Calculated properties

Crystal  Space group  Case  Theory  Average volume per atom [Å³/atom]  experiment
WMoS4  P-6m2  ε_[11-20] = -3%, uniaxial  PET-OMAD-S+D3(BJ) (machine-learned potential)  16.1  -
In2AlN2P  P3m1  -  AM05  17.0  -
Mg2Sb2O7  C2/m  -  SCAN+rVV10  13.4  -
Ba3Sc4O9  R-3  -  r²SCAN  14.4  -
GaAuBi2  R3m  1.5 GPa  GGA-PBEsol  30.6  -
Sc4Se3S  Pm-3m  -  r²SCAN  19.7  -
ZrVPb  I4/mmm  -  PET-MAD-S 1.6 (machine-learned potential)  20.7  -
TiCu3  Fm-3m  -  MACE-MPA-0 (machine-learned potential)  13.2  -
MoO3-II  -  ε_[001] = +0.75%, uniaxial  rVV10  13.0  unstrained MoO3 (Pnma): volume 12.68 Å³/atom (293 K, diffraction)
In6P5N  C222  -  GGA-PBEsol  23.4  -
ScTa2Ru3  P4/mmm  -  HSE  15.8  -
Zr4TiAg  P4/mmm  -  optB88-vdW  21.0  -
MgBi2O6  C2/m  -  r²SCAN  13.7  -
WRh4  I4/mmm  -  GGA-PBEsol  14.0  -
CdPdAu6  I4/mmm  -  r²SCAN  17.4  -
β-HgS  F-43m  -  Stillinger-Weber (force field)  25.1  volume 25.05 Å³/atom (diffraction)